{"compound": "PbSnSSe", "space_group": "P3m1", "method": "DFT-PBEsol", "V/N [Å^3/atom]": 26.8}
{"compound": "La2CeIr9", "space_group": "R3m", "method": "DFT-r2SCAN", "V/N [Å^3/atom]": 18.3}
{"compound": "ZrBeSi", "space_group": "P63/mmc", "system": "neutral Be-on-Si antisite, 24-atom cell, from the pure elements", "method": "DFT-PBEsol", "defect formation energy [eV]": 1.53}
{"compound": "rock salt zirconium mononitride", "experiment": "Poisson's ratio 0.26, Debye temperature 515 K (B1, calorimetric, computed per mole of metal atoms only, low-temperature specific heat)", "method": "DFT-r2SCAN", "Hill-averaged Poisson ratio": 0.252, "v_L (polycrystal) [km s⁻¹]": 8.096, "S-wave velocity of the polycrystalline material [km s⁻¹]": 4.665, "Debye characteristic temperature from elastic data [K]": 672.3}